| Formula | Space group | Case | experiment | Theory | Remark | Result |
|---|---|---|---|---|---|---|
| Al4ZrGeO10 | Amm2 | - | - | GGA-PBEsol | - | mean electron mass 0.54 m_e |
| VN2S6 | R3 | - | - | r2SCAN+rVV10 | doubtful: it includes the strain energy of another functional's geometry | energy of formation 0.04 eV/atom |
| Ta7Si | I4/mmm | - | - | MACE-MPA-0 (machine-learned potential) | - | lowest optical phonon at the zone centre (negative if imaginary) 53.39 cm⁻¹ |
| MgScBi | P4/nmm | - | - | SG4 | - | bulk modulus 48 GPa |
| Ag5Au2 | I4/mmm | - | - | MACE-MPA-0 (machine-learned potential) | - | shear modulus (Hill average) 25.53 GPa; Young's modulus (Hill average) 70.18 GPa; elastic constant C11 137.2 GPa; elastic constant C12 59.39 GPa; elastic constant C13 83.50 GPa; elastic constant C33 110.0 GPa |
| Sb2S3 | - | sheet, -1.6% uniaxial strain along a shortest lattice vector | - | TPSS | - | ionization energy 5.51 eV |
| TaW6Co | P4/mmm | - | - | HSE | - | calculated band gap 0.00 eV |
| C14H8Se2 | P2_1/c | - | - | r2SCAN+D3(BJ) | - | hole mass (harmonic mean over directions) 3.369 m_e; shear modulus (Hill average) 4.87 GPa; Young's modulus (Hill average) 12.72 GPa; Poisson's ratio (Hill average) 0.305 |
| Cu7Pd2 | P-31m | - | - | PET-OMat-S (machine-learned potential) | - | elastic constant C44 47.15 GPa; Poisson's ratio (Hill average) 0.348; longitudinal speed of sound in a polycrystal 4.757 km/s; transverse speed of sound in a polycrystal 2.297 km/s; elastic Debye temperature 329.4 K |
| WTeO6 | P-3 | - | - | GGA-PBEsol | - | mean electron mass 0.51 m_e |
| BaLaPt4 | F-43m | - | - | HSE12 | - | calculated band gap 0.00 eV |
| RbCaRhF6 | F-43m | - | - | GGA-PBEsol | doubtful | hole mass (harmonic mean over directions) 4.708 m_e |
| KFeO3 | R-3 | - | - | r²SCAN | - | volume 13.1 Å³/atom |
| In7Te | Fm-3m | - | - | HSE | - | calculated band gap 0.00 eV |
| PdCu4 | P4_2/m | (001)-plane biaxial strain: -1.2% | - | PET-MAD-S 1.6 (machine-learned potential) | - | energy relative to the unstrained cell 1.401 meV/atom; mean in-plane stress, positive in tension -1.612 GPa |
| W2B | I4/mcm | - | band gap 0 eV (a metal, no gap) | HISS+SOC | - | calculated band gap 0.00 eV |
| RuSb | Pnma | +0.8% biaxial strain in the (010) plane | unstrained RuSb (Pnma): band gap 0 eV (a metal, no gap) | vdW-DF2 | - | calculated band gap 0.00 eV |
| CuAs2O6 | P-1 | - | - | r²SCAN | doubtful | hole mass (harmonic mean over directions) 2.836 m_e |
| NbMoSe4 | Cmm2 | - | - | r2SCAN+rVV10 | - | density 6.481 g/cm³; mean distance to the nearest neighbour 2.551 Å; lattice constant a 3.405 Å; lattice constant b 12.94 Å; lattice constant c 5.869 Å; mean distance from the Nb site to its 6 nearest neighbours 2.582 Å |
| YFeI | P-3m1 | keeping the YGaI lattice | - | HSE06+D3(BJ) | - | net moment 0.69 μB/atom |
| TiCuPtAl | F-43m | - | - | SOGGA11 | - | volume 14.8 Å³/atom |
| FeBiO4 | I4_1md | - | - | GGA-PBEsol | - | net moment 0.51 μB/atom |
| Ti6Ge2Si | P-62m | - | - | HSE | - | volume 15.9 Å³/atom |
| InGa2Al3N6 | P3m1 | -2.25% (0001) biaxial strain, out-of-plane dimension fixed | - | GGA-PBEsol | without LO-TO splitting | top optical phonon 864 cm-1 |